Q: What does r2SCAN+SOC give for Pb2Sn2SeTe3 (R3m, no. 160) (+1% biaxial strain in the (0001) plane)?
A: The mean atomic volume is 32.9 Å³/atom.

Q: What does r2SCAN+SOC give for Hf5Zn (P4/mmm, no. 123)?
A: The mean atomic volume is 20.9 Å³/atom.

Experimentally, HoCo3B2 (P6/mmm) has a volume of 10.99 Å³/atom (diffraction).
Q: What does DFT-PBEsol give for HoCo3B2 (P6/mmm, no. 191)?
A: The mean atomic volume is 10.4 Å³/atom.

Q: What does MACE-MPA-0 (machine-learned potential) give for Fe2MnCo5Al4 (I4/mmm, no. 139)?
A: The mean atomic volume is 11.9 Å³/atom.

Task: estimate the r2SCAN+rVV10 result for Mg2Zn2Se3Te (R3m, no. 160).
Answer: mean atomic volume 25.7 Å³/atom

Q: What does r2SCAN+D3(BJ) give for Ag2RaSiS4 (I-42m, no. 121)?
A: The mean atomic volume is 23.3 Å³/atom.

Task: estimate the r2SCAN+rVV10 result for FeRh2In (P4/mmm, no. 123).
Answer: mean atomic volume 14.8 Å³/atom

Q: What does DFT-HSE06 give for Pd6In3Hf2Ga (Cmmm)?
A: The mean atomic volume is 17.4 Å³/atom.